crystal; symmetry; case; theory; remark; result; measured
MoRh2Cu; I4/mmm; -; r²SCAN; -; bulk modulus B0 263 GPa; -
HfLi3Se6Zr2; P-31m; -; rSCAN; doubtful: it includes the strain energy of another functional's geometry; ΔE_mix vs. P-3m1 LiZrSe2 and P-3m1 LiHfSe2 -1.911 meV/atom; -
N2Si; Pa-3; +0.5% uniaxial deformation along [110]; PBEsol; -; "strain energy 0.448 meV/atom; tension-positive uniaxial stress 3.916 GPa"; -
Ge3N4; P31c; +2.4% uniaxial strain along [11-20], other dimensions held; r²SCAN; -; "minimum optical phonon frequency ω_min at the Γ point (imaginary modes negative) 119.3 cm-1; mean high-frequency relative permittivity 4.879; n_avg (long-wavelength limit, mean over directions) 2.209"; unstrained Ge3N4 (Fd-3m): refractive index = 2.4 (Brillouin scattering combined with laser ultrasonics)
HK3S; Pm-3m; -; HSE06; -; "computed Eg (direct) 4.059 eV; directional harmonic mean hole mass ⟨1/mh*⟩⁻¹ 1.374 m0"; -
Mo2S8TiZr; Cm; -; r2SCAN+D3(BJ); -; "mean separation ⟨d⟩ between titanium and its 6 closest neighbors 2.447 angstrom; mean separation ⟨d⟩ between zirconium and its 6 closest neighbors 2.529 angstrom"; -
Ca2FeO6Zr; Fm-3m; using the Ba2ZrFeO6 cell parameters; HSE06; -; minimum optical phonon frequency ω_min at the Γ point (imaginary modes negative) -435.3 cm-1; -
CsRbNa2SeTe; P4mm; -; r²SCAN; -; "maximum zone-centre vibrational frequency of the computational cell 201.4 cm-1; ΔE_mix vs. P4mm Rb2Na2SeTe and P4mm Cs2Na2SeTe 0.944 meV/atom"; -
MgMoN2; P6_3/mmc; +2.4% biaxial strain in (11-20), no Poisson relaxation; PET-OMat-S (machine-learned potential); without LO-TO splitting; highest phonon wavenumber at q = 0 (without LO–TO splitting) 708 cm-1; -
BaSiO3 (barium metasilicate); R-3m; -3% uniaxial deformation along [1-100]; PBEsol; -; static dielectric constant 18; unstrained BaSiO3 (P212121): static permittivity = 11.1 (polycrystal, 92.4% dense, Hakki-Coleman resonator)
Ir7Cu; Fm-3m; -; OFR2; -; mean atomic volume 14 Å3/atom; -
BaCuSi; P-6m2; -; PBEsol; -; "density of states N(E) averaged over approximately EF ± 0.2 eV 0.769 states/eV per atom; average Fermi velocity 3.732 10⁵ m/s; ħω_p (directional average) 4.288 eV; Drude plasma frequency for light polarized in the basal plane 5.147 eV; intraband plasma frequency ωp (E ∥ c) 1.481 eV; ⟨ρλ⟩ (orientational average) 15.63 10⁻¹⁶ Ω m²"; -
C5CrSi3Ti; P3m1; -; PBEsol; without LO-TO splitting; highest phonon wavenumber at q = 0 (without LO–TO splitting) 814 cm-1; -
CsBr2; C2/m; -; PET-MAD-S 1.6 (machine-learned potential); -; mean atomic volume 45 Å3/atom; -
Al4N3P; P-43m; +2.25% biaxial strain in (001), no Poisson relaxation; N12-SX; -; computed Eg (direct) 0.650 eV; -
Ag2Se3Si; P2_1/c; -3.6% uniaxial deformation along [010]; r²SCAN; without LO-TO splitting; highest phonon wavenumber at q = 0 (without LO–TO splitting) 464 cm-1; -